First-principles data

PBEsol run on K₂MnF₆ in Fm3̄m, on the lattice of Rb2MnF6 finished: calculated band gap = 2.58 eV
optB86b-vdW run on Hf2Pt2SSe7 in P3m1 finished: calculated band gap = 0.00 eV
GW (G0W0 from PBE) run on ordered Al₀.₅In₀.₅N in P3m1, on the lattice of AlGaN2 finished: calculated band gap = 2.71 eV [lab value: Al0.5In0.5N (alloy, wurtzite, P63mc): optical gap = 2.56 eV (film, sputtered on sapphire, degenerate n-type 10^20-10^21 cm-3, Burstein-Moss shifted)]
GW (G0W0 from PBE) run on SnS in Pnma, -2.4% biaxial strain in the (010) plane, other dimensions held (remark: doubtful: the k-points may have missed a band edge, or a crossing of bands) finished: calculated band gap = 0.76 eV [lab value: unstrained SnS (alpha-SnS, orthorhombic Pnma): band gap = 1.05 eV]
optB88-vdW run on ordered Na₂Mo₀.₅W₀.₅O₄ in F4̄3m, +2.4% uniaxial strain along [110], other dimensions held finished: calculated band gap = 4.43 eV
HSE06 run on GaBNP in P3m1 finished: calculated band gap = 1.35 eV
HSE06 run on MnSnCl₆ in R3, +3% biaxial strain in the (0001) plane, other dimensions held finished: calculated band gap = 3.17 eV
PBEsol run on BiSb in P2/m, +3% shear strain between [001] and [010] finished: calculated band gap = 0.00 eV
LDA run on ordered Sn₀.₂₅Ge₀.₇₅S₀.₅Se₀.₅ in Pm, +0.8% biaxial strain in the (001) plane finished: calculated band gap = 0.76 eV
LDA run on SnMoS₄ in P6̄m2, at 1.5 GPa (remark: doubtful: the gap is so narrow that the bands may be crossed or inverted) finished: calculated band gap = 0.03 eV
HSE06@PBE run on GeTe, 2D slab, -3% biaxial strain in its plane finished: calculated band gap = 0.28 eV
rev-vdW-DF2 run on PbTi2ZrS6 in P4/mmm finished: calculated band gap = 0.00 eV
PBEsol run on Ga₅AlP₆ in P3m1 finished: calculated band gap = 1.44 eV
HSE06@PBE run on BaH2 in Pnma finished: calculated band gap = 3.63 eV
HSE06@PBE run on NaSbO₂ in P4mm, -1% biaxial strain in the (110) plane finished: calculated band gap = 1.55 eV
PBEsol run on CuGaSSe in Cc, at 2 GPa (remark: doubtful) finished: calculated band gap = 0.61 eV [lab value: CuGaSSe (I-42d) at ambient pressure: optical gap = 1.92 eV (temperature not clearly stated, probably 77 K, absorption)]
revTPSS run on ordered PbZr₀.₅Ti₀.₅O₃ in P4mm finished: calculated band gap = 1.70 eV
PBE0 run on SnO2 in P42/nmc finished: calculated band gap = 3.15 eV [lab value: SnO2 (phase not stated): band gap = 3.5 eV (approximate value, undoped n-type)]
HSE06 run on α-CsSnBr₃, +2.4% biaxial strain in the (111) plane finished: calculated band gap = 0.60 eV
PBE run on Mo4Ag in Fmmm, +1.5% uniaxial strain along [010] finished: calculated band gap = 0.00 eV
r²SCAN run on Zr₃Cd in Pm3̄m finished: calculated band gap = 0.00 eV
PBEsol run on LiCaHfNbO₆ in F4̄3m finished: calculated band gap = 2.56 eV
HSE06@PBE run on AgAlO₂ in R3m, at 3 GPa finished: calculated band gap = 2.40 eV [lab value: AgAlO2 (Pna21) at ambient pressure: band gap = 2.95 eV (powder)]
r²SCAN run on AuNiBi₂ in P3̄m1, on the lattice of PdNiBi2 finished: calculated band gap = 0.00 eV
TPSS run on ordered PtGe₀.₂₅Si₀.₇₅ in Cmc2₁, +0.5% biaxial strain in the (001) plane finished: calculated band gap = 0.00 eV
rev-vdW-DF2 run on ordered W₀.₂₅Mo₀.₇₅Te₂ in Pmm2, -1.6% biaxial strain in the (010) plane finished: calculated band gap = 0.69 eV
r²SCAN run on MnTi₂SnO₆ in R3 finished: calculated band gap = 1.42 eV
r²SCAN+D3(BJ) run on LiSrGaP2 in I-4m2, +2% uniaxial strain along [110] finished: calculated band gap = 0.96 eV
LAK run on InB₂N₃, 2D slab finished: calculated band gap = 3.59 eV
r²SCAN run on IrCo₃Si₈ in R3̄m, at 4 GPa finished: calculated band gap = 0.00 eV
vdW-DF-C09 run on ZrSSe, 2D slab, +0.8% biaxial strain in its plane finished: calculated band gap = 0.69 eV
RPBE run on ZrSiS in P4/nmm finished: calculated band gap = 0.00 eV [lab value: band gap = 0 eV (tetragonal layered, metallic, no gap)]